## GeSi5 (C2/m), +1.2% biaxial strain in the (100) plane
GFN1-xTB (tight binding) results
strain energy per atom: 2.798 meV atom⁻¹
mean biaxial stress (tension positive): 1.633 GPa

## TaS2, two-dimensional structure, +1% biaxial strain in its plane
PBEsol results
lowest zone-center optical phonon frequency (negative if imaginary): 220.4 cm-1

## beta-MnB, +1% uniaxial strain along [100]
PBE results
cell length a: 5.496 Å
lattice parameter b: 2.972 Å
cell length c: 4.102 Å
calculated density: 6.517 g/cm3
mean distance to the closest neighbouring atom: 1.983 Å
shortest Mn–neighbor distance in the first coordination shell: 2.166 Å
measured: MnB (Pnma): a = 5.58, b = 2.98, c = 4.15 Å (room-temperature XRD, on the paper's own axes); unstrained MnB (orthorhombic, Pnma): density = 6.45 g/cm³

## Y3LuO6 (R3), +3.6% biaxial strain in the (0001) plane
HSE06@PBE results
theoretical direct band gap: 5.494 eV